Simulation summary

According to HSE06@PBE, the In3AlP4(010) surface in #8 (thickness t = 6.2 Å) has a calculated band gap of 1.33 eV. Measurements on In3AlP4 (alloy, P63mc) find a band gap of 2.05 eV (nanostructure, 300 K, cathodoluminescence). At the DFT (r2SCAN) level, In2Ga6As5N3 in Pm shows a calculated band gap of 0.00 eV. According to PBE0@PBE, Zn2TeSe in #5 has a calculated band gap of 2.58 eV. In the lab, ZnSe0.5Te0.5 (alloy, F-43m) shows a band gap of 2.12 eV. At the DFT-LDA level, a sheet of alpha-SnO in P4/nmm (4 layers) shows a calculated band gap of 0.29 eV. When SnO (P4/nmm) is measured, the optical gap is 4.2 eV (nanostructure, 1 layer, electron energy-loss onset). At the DFT (PBE) level, a film with its surfaces parallel to the (001) planes of CuAuSn (thickness ~13 Å, Pb replacing the outermost Sn atoms) shows a calculated band gap of 0.00 eV. At the DFT (PBE) level, the delafossite CuInO2(10-10) surface (thickness t = 6.8 Å) shows a calculated band gap of 0.00 eV. According to DFT (PBE), the AgAlSeTe(010) surface in #9 (thickness t = 4.4 Å) has a calculated band gap of 2.65 eV. At the LAK level, HfTaW2O8 in P-1 shows a calculated band gap of 0.00 eV. According to r2SCAN0, Ce2SnSiO8 in #119 has a calculated band gap of 3.93 eV. According to HSE06@PBE, the rutile-type SiO2(001) surface (thickness t = 4.0 Å) has a calculated band gap of 3.82 eV. Experiment gives bulk SiO2 (P42/mnm) an optical gap of 8.75 eV (single crystal, 290 K, optical absorption threshold). According to HSE06@PBE, KCdCl3 in #221 has a calculated band gap of 3.02 eV. At the DFT (PBEsol) level, an isolated sheet of PtS2 shows a calculated band gap of 1.71 eV. At the HSE06@PBE level, HfPtSi in #216 shows a calculated band gap of 1.51 eV. According to DFT (PBE), the hexagonal close-packed Rh(0001) surface (thickness t = 8.8 Å) has a calculated band gap of 0.00 eV. Measurements on bulk Rh (Fm-3m) find a band gap of 0 eV (a metal, no gap). According to DFT (PBEsol), Ti2PtPdSi2 in #31 has a calculated band gap of 0.00 eV. According to AM05, LaTaO4 in #119 has a calculated band gap of 2.30 eV. According to DFT (r2SCAN), Nb6Si2CN3 in Amm2 has a calculated band gap of 0.00 eV. At the r2SCAN+rVV10 level, the CuAu-type NaBi(101) surface (thickness t = 8.5 Å) shows a calculated band gap of 0.00 eV. In the lab, bulk NaBi (P4/mmm) shows a band gap of 0 eV (a metal, no gap). According to DFT (PBE), Si3GeO8 in P3m1 has a calculated band gap of 4.37 eV. At the DFT (PBE) level, CaSnO3 in #140 shows a calculated band gap of 2.14 eV. Experiment gives CaSnO3 (Pnma) a band gap of 4.4 eV (powder, diffuse reflectance). At the PBE0@PBE level, zinc-blende CdSe in #216 shows a calculated band gap of 2.15 eV. Experiment gives it a band gap of 1.7 eV (sphalerite, 300 K, direct). At the r2SCAN+rVV10 level, an isolated sheet of GeSb2SeTe3 in #160 (1L nanosheet) shows a calculated band gap of 0.85 eV. According to PBE0@PBE, ZrSiC2 in #186 has a calculated band gap of 2.21 eV. According to DFT (PBEsol), the Li2SbNbO6(11-20) surface in #148 (thickness t = 7.7 Å) has a calculated band gap of 2.12 eV. At the DFT-LDA level, cubic InP in #216 shows a calculated band gap of 0.40 eV. When it is measured, the band gap is 1.42 eV (zincblende, direct). At the HSE03 level, BaSrTi2O6 in #225 shows a calculated band gap of 3.05 eV. Experimentally, Ba0.5Sr0.5TiO3 (alloy, Pm-3m) has an optical gap of 3.05 eV (film, spin-coated at 5500 rpm on Si(100), annealed 850 C, reflectance Tauc plot). At the r2SCAN+rVV10 level, an isolated sheet of BiSbTe3 in #160 (number of layers: 2) shows a calculated band gap of 0.71 eV. According to r2SCAN+SOC, the PbSi7(11-20) surface in #160 (thickness t = 3.9 Å) has a calculated band gap of 0.00 eV. At the r2SCAN+D3(BJ) level, a sheet of Sb2Se2Te in R3m (1 layer) shows a calculated band gap of 0.93 eV. According to optB88-vdW, an isolated sheet of Ta2PdSe6 in #12 (1L nanosheet) has a calculated band gap of 0.00 eV. In experiments on bulk Ta2PdSe6 (C2/m), the band gap is 0 eV (a metal, no gap). At the PBE+D3(BJ) level, InAl3NAs3 in #25 shows a calculated band gap of 0.00 eV. At the HSE06@PBE level, the ZnAs(010) surface in #61 (thickness t = 3.7 Å) shows a calculated band gap of 1.70 eV. In the lab, bulk ZnAs (Pbca) shows a band gap of 0.9 eV (diffuse reflectance).